Computed values

* Co3IrSb4TeSe3 (space group No. 146): DFT (PBEsol) electron effective mass m* 0.45 m_e
* VPtO4 (space group No. 109): DFT (PBEsol) (remark: not the ground state) net magnetic moment μ 0.00 Bohr magnetons per atom
* MnAg2AuS4 (space group No. 121), -0.5% biaxial strain in the (001) plane: DFT (PBEsol) atomic volume 20.4 Å3/atom
* CdB2PbO6 (space group No. 148), +2.4% biaxial strain in the (10-10) plane: r2SCAN meta-GGA (remark: without LO-TO splitting) ω_max(Γ) 1214 cm^-1
* rock-salt InAs (space group Fm-3m), -1.5% uniaxial strain along [110]: r2SCAN+D3(BJ) atomic volume 22.4 Å3/atom [experiment: unstrained InAs (F-43m): volume = 27.79 Å³/atom (diffraction)]
* Hf2WPd (space group No. 123): PET-OMat-S (machine-learned potential) C44 60.02 GPa, ν (Hill average) 0.353, longitudinal sound speed in the polycrystalline material 3.894 km s⁻¹, transverse elastic wave velocity in the polycrystal 1.855 km s⁻¹, Debye temperature from elastic wave velocities 235.5 K
* RaP2O6 (space group P-31m): PET-MAD-S 1.6 (machine-learned potential) bulk modulus K 130 GPa
* BaLaAuTe3 (space group Cmcm): DFT (PBEsol) bulk modulus K 38 GPa
* NbWSbP (space group No. 44), on the lattice of NbWAsP: r2SCAN meta-GGA resistivity ρ at 300 K 19.1 μΩ cm
* Hf3GeO8 (space group P-43m): r2SCAN meta-GGA ν (Hill average) 0.321, longitudinal sound speed in the polycrystalline material 6.379 km s⁻¹, transverse elastic wave velocity in the polycrystal 3.277 km s⁻¹, Debye temperature from elastic wave velocities 498.5 K
* Ti2Se3 (space group No. 167), +1% biaxial strain in the (0001) plane: MACE-MPA-0 (machine-learned potential) min. optical phonon freq. at Γ (imag. as negative) 56.69 cm^-1
* In2ScAsS3 (space group No. 8): r2SCAN meta-GGA one-third of the trace of the high-frequency dielectric tensor 5.966, polarization-averaged long-wavelength refractive index 2.442
* ordered Hf0.25Ti0.75C (space group No. 221): rSCAN theoretical band gap 0.00 eV
* La2AuGe (space group Amm2): optB88-vdW formation energy from the elements -0.87 eV per atom
* Fe2Si (space group No. 164), +2.25% shear strain between [0001] and [11-20]: CHGNet 0.3.0 (machine-learned potential) min. optical phonon freq. at Γ (imag. as negative) 59.36 cm^-1
* Na3Au2Br (space group No. 123): HSE12 theoretical band gap 0.00 eV
* CdCo3O4 (space group R-3m): PET-OMat-S (machine-learned potential) (remark: not the ground state) C44 57.31 GPa, ν (Hill average) 0.328, longitudinal sound speed in the polycrystalline material 5.761 km s⁻¹, transverse elastic wave velocity in the polycrystal 2.916 km s⁻¹, Debye temperature from elastic wave velocities 440.8 K
* rutile-type ZrO2, +3% biaxial strain in the (001) plane, other dimensions held: HSE06+BSE binding energy Eb of the lowest-energy direct exciton 0.433 eV, n_BSE(589 nm) 2.275 [experiment: unstrained ZrO2 (phase not stated): refractive index = 2.2 (mean index)]
* CsMg4PAs2 (space group P4/mmm): DFT (PBEsol) (remark: doubtful) one-third of the trace of the high-frequency dielectric tensor 7.501, orientation-averaged phonon thermal conductivity at room temperature 1.988 W/m·K, lattice thermal conductivity κ⊥ (normal to c) at room temperature 2.625 W/m·K, c-axis lattice thermal conductivity at room temperature 0.715 W/m·K, lattice thermal conductivity (κxx + κyy + κzz)/3 at room temperature with one isotope per element 2.027 W/m·K, polarization-averaged long-wavelength refractive index 2.739
* ordered Zr2.5Ti0.5Sn (space group No. 139), +3% shear strain between [001] and [110]: PET-OMat-S (machine-learned potential) (remark: without LO-TO splitting) ω_max(Γ) 200 cm^-1
* Sn4PbGeSi2 (space group No. 8), +1.5% biaxial strain in the (001) plane: DFT (PBEsol) electronic density of states near the Fermi level (within about 0.2 eV) 0.144 states/eV per atom, strain energy per atom 3.270 meV per atom, mean in-plane stress σ∥ (positive = tensile) 1.137 GPa
* Hg3Sb2BrCl (space group No. 1): rVV10 mean shortest distance from Cl to any other atom 2.492 Å
* ordered In0.5Ga0.25Al0.25P (space group No. 6): DD-PBE0 theoretical minimum vertical band gap 1.638 eV
* Al5Sb3Se3 (space group No. 25): PET-MAD-S 1.6 (machine-learned potential) VRH shear modulus G 20.90 GPa, modulus of elasticity (Hill average) 52.62 GPa, ν (Hill average) 0.259, longitudinal sound speed in the polycrystalline material 4.051 km s⁻¹, transverse elastic wave velocity in the polycrystal 2.311 km s⁻¹, Debye temperature from elastic wave velocities 250.5 K